{"compound": "PtTe2 (10-10) surface", "space_group": "No. 164", "system": "film 7.0 angstroms in thickness", "experiment": "PtTe2 (1T, P-3m1): work function 4.65 eV (single crystal, (001) face, ultraviolet photoelectron spectroscopy)", "method": "PBE+D3(BJ)-ATM", "electron work function [eV]": 4.77}
{"compound": "Li2PdIn (110) surface", "space_group": "No. 216", "system": "film 8.9 angstroms in thickness", "method": "CHGNet 0.3.0 (machine-learned potential)", "specific surface energy [J/m²]": 0.41}
{"compound": "InGaSe2", "space_group": "No. 186", "system": "isolated sheet, 2-layer", "method": "optB88-vdW", "electron effective mass m* [m_0]": 0.14}
{"compound": "K2PdF4 (001) surface", "space_group": "No. 139", "system": "film 6.4 angstroms in thickness", "method": "DFT (PBEsol)", "average nearest-neighbor distance ⟨dNN⟩ [Å]": 2.289, "extent of the slab's atomic coordinates along the surface normal [Å]": 4.108, "min. internuclear distance [Å]": 2.054}
{"compound": "LiAuO", "space_group": "I4/mmm", "system": "(100) surface, 4.6 Å film", "method": "PET-OMat-S (machine-learned potential)", "specific surface energy [J/m²]": 1.46}
{"compound": "L12 Pd3Au", "method": "DFT (PBE)", "mean atomic volume [A^3/atom]": 15.9}
{"compound": "K2NaGaP2", "space_group": "No. 15", "system": "neutral Va(Na) center, 24-atom simulation cell", "method": "DFT (PBE)", "mean outward displacement of first-shell atoms from the defect site [Å]": -0.079, "largest host-atom relaxation distance [Å]": 0.280}
{"compound": "SiC", "space_group": "P-6m2", "system": "neutral Si-on-C antisite (site 1 of 2), 36-atom cell", "experiment": "undoped SiC (6H, P63mc): band gap 3.0 eV (UV-Vis-NIR transmission)", "method": "HSE06@PBE", "calculated largest energy gap near the Fermi level [eV]": 1.562, "calculated energy separation between the highest filled and lowest empty states [eV]": 1.562}